First-principles data

At the r2SCAN level, Ca4SiS2 in Cmmm (remark: the magnetic order is undecided) shows a highest magnetic moment on any atom of 0.04 μB, a J_s of 0.03 T and a magnitude of the spin polarization at the Fermi level of 57 %. At the r2SCAN level, the (001) surface of Li8Ca5MgSi4N12 in C2/m shows a specific surface energy of 1.09 J/m². According to r²SCAN+rVV10, a monoclinic TeSe5(20-1) slab in C2, #5 has a specific surface energy of 0.24 J/m². According to r²SCAN+rVV10, monoclinic Gd3IrTe2 in P21/m, #11 has a calculated E_g of 0.00 eV. At the r²SCAN (on a learned potential's structures, which DFT didn't relax again where its forces were small, with any size correction from that potential's own relaxations) level, 4H-SiC (ion: Ni, by: interstitial, charge: 0, directions: 1) shows a neutral Ni interstitial migration barrier along the lowest-energy path of 1.78 eV. According to LDA, RhIrGe2 in Pmn21 has a cell volume per atom of 14.9 A^3/atom. According to r²SCAN+rVV10, triclinic NaGeSi2BO8 in P-1, #2 has a net spin moment of 0.00 Bohr magnetons per atom. According to r²SCAN+rVV10, the (100) surface of Cs2(SH)(SeH) in Pm (another cut) has a specific surface energy of 0.15 J/m². At the r2SCAN level, rhombohedral Ba3Sc2H6O3 in R-3c, #167 shows a cell volume per atom of 14.5 A^3/atom. At the r²SCANh level, monoclinic Y11Ga20CrO48 in C2, #5 (remark: the magnetic order is undecided) shows a highest magnetic moment on any atom of 2.50 μB and a J_s of 0.04 T. At the r2SCAN level, a tetragonal LuSc2WRu4(100) slab in P4/mmm, #123 shows a specific surface energy of 2.37 J/m². At the r2SCAN level, Zr2NiSi4SbTe in P4/nmm shows a B_0 of 59 GPa. At the r2SCAN level, an orthorhombic Tc2P(203) slab in Pnma, #62 shows a specific surface energy of 2.24 J/m². At the HSE06 level, monoclinic MgTa10O26 in Pc, #7 shows a calculated electronic band gap E_g with SOC included of 3.99 eV. At the r2SCAN level, the (120) surface of Sn(PO4)(OH)·H2O in P21/c shows a specific surface energy of 0.44 J/m². According to r²SCAN+rVV10, monoclinic CsY16Ni14Bi14Te4 in Pm, #6 has a net spin moment of 0.00 Bohr magnetons per atom. According to r2SCAN, rhombohedral SrHfSb2 in R-3m, #166 has a net spin moment of 0.00 Bohr magnetons per atom. At the r²SCAN+rVV10 level, orthorhombic K2B5C4N3 in Amm2, #38 shows a net spin moment of 0.00 Bohr magnetons per atom. At the r2SCAN level, tetragonal K2SrTa2O7 in I4/mmm, #139 shows a cell volume per atom of 14.4 A^3/atom. Experiment gives K2SrTa2O7 (I4/mmm) a volume of 14.42 Å³/atom (diffraction). According to r2SCAN, tetragonal TaNiB2 in I41/amd, #141 (remark: the magnetic order is undecided) has a highest magnetic moment on any atom of 0.45 μB, a J_s of 0.00 T, a magnitude of the spin polarization at the Fermi level of 0.00 % and a min(E_non-FM) − E_FM of -1 meV per magnetic atom. According to HSE06, SrSi4O9 in P321 has a minimum direct CB1–CB2 splitting near the CBM (HSE06, up to 5 eV) of 0.76 eV. At the r²SCAN+U+rVV10 level, Ni(BF4)F in P4/n shows a ρ_calc of 3.69 g/cm^3 and a formation energy ΔE_cp relative to the most competing phases of -16 meV atom⁻¹. According to r2SCAN, triclinic CrPt4Ga2 in P-1, #2 has a ρ_calc of 15.22 g/cm^3, a formation energy ΔE_cp relative to the most competing phases of 85 meV atom⁻¹, a cohesive energy per atom of 5.06 eV/atom and a DOS at E_F of 0.41 per eV per atom. According to HSE06, rhombohedral SrCdHf2O6 in R-3, #148 has a calculated direct band gap of 5.17 eV.